At the MACE-MPA-0 (machine-learned potential) level, Mo2CrMn3 (R-3m) (+0.5% biaxial strain in the (0001) plane) shows a cell volume per atom of 12.9 Å³ per atom. According to PBEsol, Li2SrGeS4 (I-42m, No. 121) has a cell volume per atom of 20.4 Å³ per atom. Measurements on Li2SrGeS4 (I-42m) find a volume of 20.73 Å³/atom (293 K, diffraction). At the r2SCAN level, Sn2HfGeP4 (Cm) shows a cell volume per atom of 26.4 Å³ per atom. At the PBEsol level, PbSi4C5 (I-4, No. 82) shows a cell volume per atom of 11.5 Å³ per atom. At the LDA level, InGa2AsSb2 (P3m1, No. 156) (-2.4% equibiaxial strain in (0001)) shows a cell volume per atom of 27.0 Å³ per atom. According to r2SCAN, Cr2InB2 (Cmmm, No. 65) (uniaxially strained by +3% along [010]) has a cell volume per atom of 10.9 Å³ per atom. According to EAM (force field), WMo2 (P-1, No. 2) has a cell volume per atom of 15.8 Å³ per atom. At the r2SCAN level, Mg6AgZn (I4/mmm, No. 139) shows a cell volume per atom of 20.1 Å³ per atom. At the N12 level, Nb4ZnSnC2 (P-6m2) shows a cell volume per atom of 14.8 Å³ per atom. At the GFN1-xTB (tight binding) level, Al8PAs5Sb2 (R3m, No. 160) shows a cell volume per atom of 22.5 Å³ per atom. At the HSE06 level, CaCu5-type SrPt5 (+2.4% equibiaxial strain in (10-10)) shows a cell volume per atom of 19.1 Å³ per atom. When unstrained SrPt5 (P6/mmm) is measured, the volume is 18.35 Å³/atom (diffraction). At the r2SCAN+SOC level, IrAg3 (Cmmm, No. 65) shows a cell volume per atom of 16.3 Å³ per atom.